crystal	symmetry	system	functional	remark	result	measured
ScInAuAl	Pmmm	-	r2SCAN	doubtful	mean Fermi speed 7.297 10⁵ m/s	-
InNi2Y	No. 194	-	OFR2	-	E_form -0.42 eV/atom	-
Ca4AsP11	P1	+2% biaxial strain in the (100) plane	r2SCAN	without LO-TO splitting	highest-frequency Γ mode without LO–TO splitting 464 cm^-1	-
ZrGaCd2	I4/mmm	-	PET-OMAD-S (machine-learned potential)	-	average volume per atom 19.6 A^3/atom	-
La2ZnAl3	R-3m	-	HSE06	-	K0 66 GPa	-
W3Ti2Ta	No. 123	-	PET-OMat-S (machine-learned potential)	-	lowest zone-centre optic mode frequency (negative when imaginary) 62.27 cm^-1	-
chalcostibite CuSbS2	Pnma	-0.5% biaxial strain in the (001) plane	GLLB-SC	-	computed Eg 1.89 eV	unstrained CuSbS2 (Pnma): band gap = 1.5 eV
hexagonal barium bromide	No. 189	-	PBEsol	-	E_form -2.40 eV/atom	BaBr2 (Pnma): formation enthalpy = -757.2 kJ/mol, or -2.616 eV/atom (quoted from a thermochemical compilation)
Ag3Al5	P4mm	-	PBEsol	-	K0 100 GPa	-
Mg3AuN	Pm-3m	-	r2SCAN	-	λep 0.324; average distance an electron travels between collisions at 300 K 13.70 nm	-
TaFeIrAl	F-43m	-	PBEsol	without LO-TO splitting	highest-frequency Γ mode without LO–TO splitting 305 cm^-1	-
SrPt2Zn3	P6/mmm	+2.25% shear strain between [11-20] and [1-100]	PBEsol	-	lowest zone-centre optic mode frequency (negative when imaginary) 83.75 cm^-1	-
MgZn7SSe7	P3m1	-	PET-MAD-S 1.6 (machine-learned potential)	-	average volume per atom 22.8 A^3/atom	-
NaRhTe2	R-3m	-	PBEsol	-	lowest zone-centre optic mode frequency (negative when imaginary) 92.28 cm^-1	-
RuMnSrAs2	No. 22	-	SevenNet-0 (machine-learned potential)	not the ground state	E_form -0.60 eV/atom	-
KMgZnBO3Br2	R3	-	MS1	-	E_form -2.12 eV/atom	-
InAgAu	No. 129	-	HSE06	-	DOS within ~0.2 eV of EF 0.280 states/eV per atom	-
PtSSe	No. 156	at 4 GPa	r²SCAN+rVV10	-	DOS within ~0.4 eV of EF 0.218 states/eV per atom	-
Mg3Hf2ZrPd6	Immm	-	PET-OMAD-S (machine-learned potential)	-	shear modulus (VRH average) 41.15 GPa; Hill-averaged Young's modulus 111.6 GPa; Poisson's ratio νH in the Hill approximation 0.356; speed of sound (longitudinal, polycrystalline) 4.391 km/s; aggregate shear-wave velocity VS 2.074 km/s; Debye temperature from elastic constants 271.4 K	-
rubidium dichloroiodide (RbICl2)	No. 194	-	r2SCAN	-	static εr 5.2	-
Mg3LiRbO4	No. 8	-	PBEsol	without LO-TO splitting	highest-frequency Γ mode without LO–TO splitting 617 cm^-1	-
PdCu4Sb	F-43m	-	HSE06	-	average volume per atom 14.1 A^3/atom	-
CdSbP	No. 5	-	MACE-MPA-0 (machine-learned potential)	-	lowest zone-centre optic mode frequency (negative when imaginary) 36.30 cm^-1	-
Zn2Rh4HfMg	No. 123	-	r2SCAN	-	DOS within ~0.2 eV of EF 0.340 states/eV per atom	-